First-principles data

crystal  space group  case  method  remark  result  observed
Sc2CO  R-3m  +1.6% (0001) biaxial strain  DFT-LDA  -  density of states within about 0.2 eV of the Fermi level 0.070 states/eV per atom  -
Pb7Si  P3m1  -  DFT-LDA  -  density of states within about 0.2 eV of the Fermi level 0.370 states/eV per atom  -
Ru2FeSn  Fm-3m  -  revPBE  -  density of states within about 0.2 eV of the Fermi level 0.526 states/eV per atom; mean Fermi velocity 3.846 10⁵ m/s; spin polarisation near the Fermi level 63.56 %; largest spin moment on one atom 3.170 μB  ordered moment = 3.16 μB (for Fe, at 15 K, by neutron diffraction, on a powder)
Sn2Ni3Sb2  C2/m  with the lattice vectors of Ni3Sn2Bi2  r2SCAN meta-GGA  -  density of states within about 0.2 eV of the Fermi level 0.440 states/eV per atom  -
SnSi2  I41/amd  -  r2SCAN+D3(BJ)  doubtful  density of states within about 0.2 eV of the Fermi level 0.296 states/eV per atom  -
NbS2  P-3m1  -  DFT-LDA  -  density of states within about 0.2 eV of the Fermi level 0.516 states/eV per atom; mean Fermi velocity 5.094 10⁵ m/s  -
YMoSe3  P3m1  -0.75% uniaxial strain along [11-20]  PBE+D3(BJ)  -  density of states within about 0.2 eV of the Fermi level 0.473 states/eV per atom; spin polarisation near the Fermi level 2.14 %; largest spin moment on one atom 1.056 μB; energy relative to the unstrained cell 0.163 meV/atom; uniaxial stress, positive in tension -0.338 GPa  -
NbZrPbSnO6  Imm2  +1.5% uniaxial strain parallel to [100]  optB88-vdW  -  density of states within about 0.2 eV of the Fermi level 0.258 states/eV per atom  -
Ni3CoSi4  Pm  +3% (010) biaxial strain  DFT (PBEsol)  -  density of states within about 0.2 eV of the Fermi level 0.309 states/eV per atom; energy relative to the unstrained cell 5.858 meV/atom; mean in-plane stress, positive in tension 3.306 GPa  -
rock salt TiN  -  -  r2SCAN meta-GGA  -  density of states within about 0.2 eV of the Fermi level 0.409 states/eV per atom; mean Fermi velocity 7.304 10⁵ m/s  -
SnCu2Ag  P-6m2  -  rSCAN  -  density of states within about 0.2 eV of the Fermi level 0.395 states/eV per atom; mean Fermi velocity 9.919 10⁵ m/s  -
Zr2Nb3C2N3  I4mm  +3% biaxial strain in the (100) plane, other dimensions held  r2SCAN meta-GGA  -  density of states within about 0.2 eV of the Fermi level 0.366 states/eV per atom; energy relative to the unstrained cell 38.42 meV/atom; mean in-plane stress, positive in tension 16.38 GPa  -